Compound & Symmetry & System & Method & Remark & Result & measured \\
\hline
BiSbSe3 & - & sheet & DFT-PBE & - & ⟨d$_{NN}$⟩ 2.864 Å; z$_{max}$ − z$_{min}$ of the atomic positions 7.001 Å; length of lattice vector a 4.122 Å; lattice parameter b 7.154 Å; mean first-shell distance at the Se site 2.955 Å & - \\
hexagonal elpasolite CrCs$_{2}$F$_{6}$Na & - & - & PBE+U & - & maximum site-projected spin moment 2.910 μ_B & - \\
Mg$_{3}$Se$_{2}$Te & P3m1, no. 156 & - & DFT-r2SCAN & - & ρ$_{calc}$ 3.463 g cm⁻³; ⟨d$_{NN}$⟩ 2.608 Å; length of lattice vector a 4.323 Å; lattice parameter c 10.62 Å; average of the 4 shortest interatomic distances from the Mg site 2.653 Å & - \\
Ba2H3NO6 & P-62m & on the lattice of Sr2H3NO6 & DFT-PBEsol & - & hole effective mass m$_{h}$* harmonically averaged over directions 1.023 m_0 & - \\
ordered GeCd$_{0.5}$Zn$_{0.5}$O$_{2}$ & Cm, no. 8 & - & DFT-PBE & - & ρ$_{calc}$ 5.058 g cm⁻³; ⟨d$_{NN}$⟩ 1.972 Å; length of lattice vector a 12.51 Å; lattice parameter b 3.204 Å; lattice parameter c 6.685 Å; lattice parameter β (conventional cell) 108.4 deg & - \\
Si$_{6}$TaTiV & P2, no. 3 & - & PET-MAD-S 1.6 (machine-learned potential) & without LO-TO splitting & top zone-centre optical mode 409 1/cm & - \\
ordered Zn$_{0.5}$Cd$_{0.5}$CuF$_{4}$ & Cccm, no. 66 & - & PBE+U & doubtful & m$_{e}$* 4.09 m_0 & - \\
La2Au4AgPb & R-3m & -3% biaxial strain in the (10-10) plane & DFT-PBE & - & density of electronic states g(E) within roughly 0.2 eV on either side of the Fermi level 0.474 states/eV per atom; energy relative to the unstrained structure 7.331 meV per atom; mean biaxial stress (tension positive) -1.629 GPa & - \\
ordered Co$_{2}$Hf$_{0.5}$Zr$_{0.5}$V$_{2}$ & Cmmm, no. 65 & - & DFT-r2SCAN & doubtful: it includes the strain energy of another functional's geometry & E$_{f}$ 0.14 eV per atom & - \\
InB7P5As3 & Cm & - & GFN1-xTB (tight binding) & - & lowest zone-center optical phonon frequency (negative if imaginary) -116.2 1/cm & - \\
Hf3P2S3 & P-62m & - & MACE-MPA-0 (machine-learned potential) & - & E$_{f}$ -1.14 eV per atom & - \\
NiAs-type NbS & - & - & DFT-PBEsol & doubtful: the cell may not be fully relaxed & density of electronic states g(E) within roughly 0.2 eV on either side of the Fermi level 1.330 states/eV per atom; ⟨v$_{F}$⟩ 2.699 10⁵ m/s; ΔE relative to P$\bar{6}$m2 369.5 meV per atom & - \\
InO$_{3}$Sc & R3, no. 146 & - & DFT-PBE & - & compression modulus 126 GPa & - \\
ordered Ta$_{0.5}$Nb$_{0.5}$Mo & P2/m, no. 10 & +1.2% uniaxial strain along [100] & LDA (VWN) & - & density of electronic states g(E) within roughly 0.2 eV on either side of the Fermi level 0.639 states/eV per atom; ⟨v$_{F}$⟩ 6.267 10⁵ m/s & - \\
hexagonal BaTiO3 & P63/mmc & +2% uniaxial strain along [1-100], other dimensions held & DFT-PBE & without LO-TO splitting & top zone-centre optical mode 719 1/cm & unstrained BaTiO3 (P4mm): highest zone-centre phonon 515 cm⁻¹ (single crystal, Raman) \\
AsGa & Fm$\bar{3}$m, no. 225 & on the lattice of InAs & GFN1-xTB (tight binding) & - & compression modulus 70 GPa & unstrained AsGa (F-43m): bulk modulus 74.8 GPa \\